Computed values

formula; symmetry; system; method; remark; calculated bandgap energy [eV]; measured
LiC2HO2; P-1; (010) surface, 9.4 Å film; SCAN; doubtful: the result may owe much to the strain of another method's geometry; 3.57; -
AlSnS2; I4/mcm; (100) surface, 15.6 Å film; HSE06 hybrid DFT; -; 0.00; -
AgZn2GaS4; -; (100)-oriented film, ~11 Å slab cut parallel to {110} of the tetragonal parent structure, with Se occupying the outermost S sites; HISS+SOC; -; 2.62; -
MoIr8; -; (100) film, about 8 Å thick ({110} on the underlying cubic axes), with Pt for the outermost Ir; DFT (PBEsol); -; 0.00; -
Rb2ReBr6; Fm-3m; -; HISS; not the ground state; 3.56; -
Cs2KRhF6; Fm-3m; (110)-oriented surface, 9.6 Å thick film; HSE06 hybrid DFT; -; 4.22; -
KAg3ZrS4; P-43m; -; DFT-LDA; -; 1.21; -
HfPd2Cu; P4/mmm; (110) surface, 4.7 Å film; r2SCAN meta-GGA; -; 0.00; -
CeTeCl; P4/nmm; -; HISS; doubtful; 1.21; -
Mg4Au3Cu; R-3m; (11-20)-oriented surface, 4.6 Å thick film; HSE06 hybrid DFT; -; 0.00; -
RbK3Na2As2; P3m1; (11-20)-oriented surface, 5.3 Å thick film; HSE06 hybrid DFT; -; 0.58; -
Au2Ag7Ga2; C2/m; (110)-oriented surface, 13.9 Å thick film; vdW-DF2; -; 0.00; -
Mg2ZrAu2Ga2; C2/m; -; r2SCAN meta-GGA; -; 0.00; -
Hf4SbAs2P; P-6m2; -; HSE06 hybrid DFT; -; 0.00; -
ZrMo4; I4/m; (100) surface, 3.6 Å film; r²SCAN+rVV10; -; 0.00; -
RuTlTeO6; P312; -; mTASK; -; 0.00; -
Ca3Ag6Sn5Si; Fmm2; -; HISS; -; 0.00; -
Ba2NiB2O6; C2/m; (010)-oriented surface, 7.9 Å thick film; HSE06 hybrid DFT; -; 3.84; -
Pb2HgS2I2; C2/m; -; DFT (PBEsol); -; 1.96; -
W6Mo; I4/mmm; (100) surface, 4.7 Å film; HSE06 hybrid DFT; -; 0.00; -
Ti6Cu4InPb5; Amm2; -; HSE06 hybrid DFT; -; 0.00; -
BaRu2O6; P-31m; (11-20) surface, 5.3 Å film; HSE06 hybrid DFT; -; 0.88; -
Au5Ag4Zn4; I4/m; (110)-oriented surface, 7.1 Å thick film; DFT (PBEsol); -; 0.00; -
HfZr2TiTe8; P2/m; two-dimensional structure, 2 layers thick; HSE06+D3(BJ); -; 0.00; -
ZrPdIn2; Cmcm; (001)-oriented surface, 6.9 Å thick film; r2SCAN meta-GGA; -; 0.00; -
Co2Ag3Cu; P3m1; (11-20)-oriented surface, 5.4 Å thick film; HSE06 hybrid DFT; -; 0.00; -
V4Mo5; I4/mmm; (110)-oriented surface, 6.5 Å thick film; HSE06 hybrid DFT; -; 0.00; -
GdAlO3 perovskite; Pnma; (100)-oriented surface, 10.6 Å thick film; HSE06 hybrid DFT; -; 4.85; bulk GdAlO3 (Pnma): optical gap 7.08 eV (host exciton energy)
Rh3In4; R-3m; (0001)-oriented surface, 7.2 Å thick film; HSE06 hybrid DFT; -; 0.00; -
MgHg2Se3; Imm2; (010)-oriented surface, 12.9 Å thick film; HSE06 hybrid DFT; -; 1.59; -
Sc4RhInGa2; R-3m; (11-20) surface, 7.1 Å film; optPBE-vdW; -; 0.00; -
La3B4; Immm; -; r2SCAN meta-GGA; -; 0.00; -